DFT results

SCAN predicts that Bi2TeO6 [Aea2, #41] has a computed direct gap Eg,dir of 1.878 eV.
HSE03 gives Zr2TiS2Se4 [P3m1, #156] a computed direct gap Eg,dir of 0.689 eV.
DD-RSH-CAM gives RbBrF2 [R-3m, #166] a computed direct gap Eg,dir of 7.905 eV.
DFT-r2SCAN predicts that Au3VS3Te [R3m, #160] has a computed direct gap Eg,dir of 0.950 eV.
DFT-HSE06 predicts that γ-Si3N4 [Fd-3m] (-0.8% uniaxial strain along [110]) has a computed direct gap Eg,dir of 4.752 eV, a direction-averaged hole mass mh (harmonic mean) of 0.712 m_0, a strain energy of 1.155 meV atom⁻¹ and an applied uniaxial stress (σ > 0 for tension) of -5.537 GPa. Measurements on unstrained Si3N4 (c (cubic), Fd-3m) find a band gap of 4.8 eV.
DFT (LDA) gives TiSn4C5 [P3m1, #156] a computed direct gap Eg,dir of 1.536 eV.
rev-vdW-DF2 gives Sn2MgO3 [P2_1/m, #11] a computed direct gap Eg,dir of 1.244 eV.
r2SCAN+D3(BJ) gives AgAlSe2 [P-4m2] (+3% biaxial strain in the (001) plane) a computed direct gap Eg,dir of 1.176 eV. In experiments on unstrained AgAlSe2 (I-42d), the band gap is 2.55 eV.
DFT-HSE06 predicts that aluminum tetraoxycarbide (Al4CO4) [Cmc2_1, #36] (+2.25% shear strain between [010] and [100]) has a computed direct gap Eg,dir of 5.311 eV, a 50th-percentile optical transition energy of 10.89 eV, a strain energy of 1.460 meV atom⁻¹ and a τ of 1.507 GPa.
DFT-PBEsol predicts that CaGa2AsPO7 [R3, #146] has a computed direct gap Eg,dir of 3.490 eV.
PBE0@PBE predicts that a two-dimensional crystal of Sn2SSe (+1.5% biaxial strain in its plane) has a computed direct gap Eg,dir of 1.981 eV.
evGW0@r2SCAN gives tetragonal calcium titanate perovskite (+1.5% uniaxial strain along [110]) a computed direct gap Eg,dir of 4.374 eV. As measured, unstrained CaTiO3 (orthorhombic perovskite, Pnma) has a smallest direct gap of 3.5 eV (Gamma-Gamma, approximate).
SCAN predicts that Hf2GeSiO8 [I-4] (+0.5% biaxial strain in the (001) plane) has a computed direct gap Eg,dir of 5.182 eV.
DD-r2SCANH gives beta-tellurium dioxide [Pbca, #61] (at 2 GPa) a computed direct gap Eg,dir of 3.833 eV. In experiments on TeO2 (Pbca) at ambient pressure, the optical gap is 3.7 eV (optical absorption).
DFT-PBEsol predicts that aluminum nitride (AlN) [Fm-3m, #225] has a computed direct gap Eg,dir of 5.653 eV. When AlN (F-43m) is measured, the smallest direct gap is 5.93 eV (film, spectroscopic ellipsometry).
DFT-r2SCAN predicts that Ca2LaAuSe4 [Cmmm, #65] has a computed direct gap Eg,dir of 1.843 eV.